Calculated properties

| crystal | symmetry | case | theory | remark | result | observed |
|---|---|---|---|---|---|---|
| O8SiSn6 | F-43m, cubic | (111)-oriented surface | r2SCAN | - | surface energy 0.49 J/m2 | - |
| Ba7O2Sn3 | Cmmm, orthorhombic | - | r²SCAN, with independent particles | - | film's extinction coefficient k at 193 nm 1.20; film's refractive index n at 193 nm 0.92 | - |
| Sb2Se2Te | R-3m, rhombohedral | - | r²SCAN's bands fitted to HSE06's (with spin-orbit coupling) | - | band gap of the bands used, in HSE06 with spin-orbit coupling 0.50 eV | - |
| antifluorite dimagnesium silicide | - | gap: G0W0 | MPB, on r²SCAN with the gap of G₀W₀@r²SCAN | the shortest wavelength that was tried | shortest wavelength at which a waveguide's dispersion is anomalous 1780 nm | - |
| skippenite (Bi2Se2Te) | - | - | r²SCAN with spin-orbit coupling | - | band gap by r2SCAN with spin-orbit coupling 0.15 eV | - |
| germanium(II) selenide (GeSe) | R3m, rhombohedral | - | r2SCAN | - | bulk modulus 31 GPa | GeSe (Pnma): bulk modulus 37.9 GPa |
| Y3GaO | Pnma | - | r2SCAN | - | volume 21.2 Å³/atom | - |
| As4Rb2SiZn3 | C222, orthorhombic | - | AMSET without the carriers' screening of phonons (r²SCAN's bands fitted to HSE06's, with spin-orbit coupling) | - | mobility of electrons at 600 K by AMSET 33 cm²/(V s); peak power factor with electrons at 600 K by AMSET 6.4 μW/(cm K²); Seebeck coefficient with 10¹⁹ electrons per cm³ at 600 K by AMSET -301 μV/K; peak figure of merit with electrons at 600 K for an assumed lattice 0.32; mobility of electrons at 600 K by AMSET along the second-best axis 48 cm²/(V s); rate at which polar phonons scatter electrons in the pure crystal at 600 K 171.5 per ps | - |